{"compound": "ordered GaP0.5As0.5", "space_group": "Pmn21", "system": "(001)-plane biaxial strain: +2%", "method": "GW (G0W0@PBEsol)", "calculated energy band gap [eV]": 1.5, "experiment": "unstrained GaP0.5As0.5 (alloy, F-43m): band gap = 2.0 eV (300 K)"}
{"compound": "cubic SrTiO3", "system": "(001)-plane biaxial strain: +3%", "method": "r2SCAN+D3(BJ)", "calculated energy band gap [eV]": 2.1, "experiment": "unstrained SrTiO3 (Pm-3m): band gap = 3.2 eV (powder, photoelectrochemical photocurrent spectrum)"}
{"compound": "PdPt3", "space_group": "Fm-3m", "method": "PBEsol", "calculated energy band gap [eV]": 0.0}
{"compound": "rock-salt CaS", "system": "at 1.5 gigapascals", "method": "PBE+D3(BJ)", "calculated energy band gap [eV]": 2.2, "experiment": "CaS (Fm-3m) at ambient pressure: band gap = 4.41 eV"}
{"compound": "zinc-blende ZnS", "space_group": "F-43m", "system": "-1% biaxial strain in the (111) plane", "method": "PBEsol", "calculated energy band gap [eV]": 2.1, "experiment": "unstrained ZnS (zincblende, F-43m): band gap = 3.8 eV (direct)"}
{"compound": "AgHgAsS3", "space_group": "Cc", "system": "(001)-plane biaxial strain: +1%", "method": "PBE", "calculated energy band gap [eV]": 1.2, "experiment": "unstrained AgHgAsS3 (Cc): band gap = 1.9 eV (powder)"}
{"compound": "MgZnO2", "space_group": "Cm", "system": "-0.75% uniaxial strain along [100]", "method": "PBE", "calculated energy band gap [eV]": 1.9, "experiment": "MgZnO2 (alloy, P63mc): band gap = 4.5 eV (film)"}
{"compound": "α-HfNBr", "system": "at 8 gigapascals", "method": "LDA", "calculated energy band gap [eV]": 2.0}
{"compound": "Ni3B", "space_group": "Pnma", "system": "+1.2% [010] uniaxial strain", "method": "LDA", "calculated energy band gap [eV]": 0.0, "experiment": "unstrained Ni3B (Pnma): band gap = 0 eV (a metal, no gap)"}
{"compound": "YLaCo2Si2", "space_group": "P4mm", "system": "at 2 gigapascals", "method": "PBE", "calculated energy band gap [eV]": 0.0}
{"compound": "ordered InSe0.75S0.25", "space_group": "Cm", "method": "rev-vdW-DF2", "calculated energy band gap [eV]": 0.3}
{"compound": "NbMo2", "space_group": "Fmmm", "system": "on the lattice of WMo2", "method": "vdW-DF-cx", "calculated energy band gap [eV]": 0.0}